First-principles data

## lead chromate (Cmmm)
PBEsol results
net magnetization: 0.33 μB/atom

## In2AlAs3 (100) surface (I-4m2), 6.3 Å thin film
PBE results
E_vac − E_CBM: 4.61 eV

## TiNiGe2 (Pmn21)
r2SCAN results
cell volume per atom: 14.7 Å³/atom

## α-zirconium (10-10) surface, 8.3 Å thin film
PBE results
vacuum work function: 4.33 eV
lab value: Zr (P63/mmc): work function 4.05 eV (photoelectric measurement)

## ZrTiCS (R3m)
PBE results
cell volume per atom: 14.2 Å³/atom

## CrNb2CN2 (Imm2), (010) surface, 4.3 Å film
LDA results
density of states within about 0.2 eV of the Fermi energy: 0.598 states/eV per atom
spin polarisation near the Fermi level: -4.79 %
largest local magnetic moment (spin contribution): 2.300 μ_B

## Al4N3P (Pm), biaxially strained by +1.5% in the ordered crystal's own (001) plane
HSE03 results
calculated max. energy gap near EF: 1.219 eV
calculated electronic gap between occupied and empty levels: 1.219 eV

## SrZn2N2 (11-20) surface (P-3m1), 7.1 Å thin film
PBE results
E_vac − E_CBM: 3.13 eV

## Sn2SSeTe2 (P3m1), I substituting for Te (site 2 of 2), 1 in 8
PET-MAD-S 1.6 (machine-learned potential) results
remark: doubtful: it includes the strain energy of another functional's geometry
substitution energy E_sub: -0.82 eV

## TiSnS4, 2D slab
PBE results
E_vac − E_CBM: 6.33 eV

## Ga2PAs (C2/m)
PET-OMat-S+D3(BJ) (machine-learned potential) results
cell volume per atom: 21.8 Å³/atom

## TiVSi4 (P2/c), (001) surface, 8.1 Å film
r2SCAN results
density of states within about 0.2 eV of the Fermi energy: 0.583 states/eV per atom

## MnCo2Pd (110) surface (P4mm), 7.8 Å thin film
PBE results
vacuum work function: 4.48 eV

## zinc-blende SnC (F-43m)
PBEsol results
cell volume per atom: 15.9 Å³/atom

## ilmenite-type lithium niobate
HSE06@PBE results
calculated VBM–CBM gap: 5.90 eV
lab value: LiNbO3 (R3c): band gap 4.0 eV (approximate value)

## fluorite-type nickel disilicide
PBE results
density of states within about 0.2 eV of the Fermi energy: 0.293 states/eV per atom
Fermi-surface average of vF: 6.682 10⁵ m/s